Computed values

r²SCAN gives v_{Mn}^{0} in rutile MnF2 (24-atom cell) (remark: doubtful: the moment doesn't fit the electron count, so bands are partly filled on this k-mesh) a total spin magnetic moment of the cell of 3.39 Bohr magnetons and a largest single-site spin moment (m_max) of 4.243 Bohr magnetons.
GGA-PBEsol gives Ga_{i}^{0} in In3GaP2As2 (P3m1) (32-atom cell) a theoretical occupied-unoccupied gap of 0.000 eV.
vdW-DF-cx predicts that Sn_{Al} in Zr4CdAlC2 (P-6m2) (under -0.75% of biaxial strain in the (0001) plane, 1 in 4) has a mean density of states in a window of roughly ±0.4 eV centred on EF of 0.516 states/eV per atom.
WC gives La3Y3Nb2O14 (C2) a reciprocal of the direction-averaged inverse hole effective mass of 1.706 m_0.
DFT-LDA predicts that Al3BN4 (Cmc21) has a theoretical largest eigenvalue gap in the neighborhood of the Fermi level of 3.764 eV and a theoretical occupied-unoccupied gap of 3.764 eV.
MACE-MPA-0 (machine-learned potential) gives Ti (P6/mmm) an average volume per atom of 17.0 Å³/atom. In the lab, Ti (P63/mmc) shows a volume of 17.66 Å³/atom (diffraction).
rev-vdW-DF2 gives the (100) Nb2Mo3 surface (C2/m) (19.4 Å film) a mean density of states in a window of roughly ±0.2 eV centred on EF of 0.636 states/eV per atom.
r²SCAN gives the (010) CoPtSi2 surface (Pmc21) (5.9 Å film) an E_surf of 2.25 J/m².